First-principles data

Within HSEsol, tetragonal Ir3NbV2 in #123 is found to have a V/N of 13.9 Å3/atom. Within r²SCAN, Ca3SeO6 in R-3 is found to have a V/N of 12.3 Å3/atom. Within PET-MAD-S 1.6 (machine-learned potential), rhombohedral AuScTe2 in #166 is found to have a V/N of 25.9 Å3/atom. Within DFT-LDA, bcc sulfur hexafluoride in #229 (P = 6 GPa) (remark: doubtful: the pseudopotential, basis or grid may have caused an error) is found to have a V/N of 10.7 Å3/atom. Experimentally, SF6 (C2/m) at ambient pressure has a volume of 12.64 Å³/atom (diffraction). Ag2Zn3Tl3 in R32 was studied in r²SCAN, where its V/N equals 20.8 Å3/atom. tetragonal SnNiCu2 in #123 was studied in r²SCAN, where its V/N equals 13.4 Å3/atom. In experiments on SnNiCu2 (Fm-3m), the volume is 13.26 Å³/atom (diffraction). Within PET-OMat-S (machine-learned potential), Hf2TiPd2Ni2P4 in Pm (at 8 GPa) is found to have a V/N of 14.6 Å3/atom. tetragonal MoCr4Ta5 in #123 was studied in r2SCAN+rVV10, where its V/N equals 14.9 Å3/atom. Y2WMoSi2C in Cm (+2% uniaxial strain along [001]) was studied in r²SCAN, where its V/N equals 17.7 Å3/atom. trigonal In4NP3 in #156 was studied in HSE, where its V/N equals 23.0 Å3/atom. monoclinic Co6IrCu2Ru6 in #8 (uniaxial strain ∥ [001]: -1.6%) was studied in GGA-PBEsol (remark: not the ground state), where its V/N equals 11.9 Å3/atom. Within rVV10, trigonal ReMo2S4Se2 in #156 is found to have a V/N of 19.6 Å3/atom.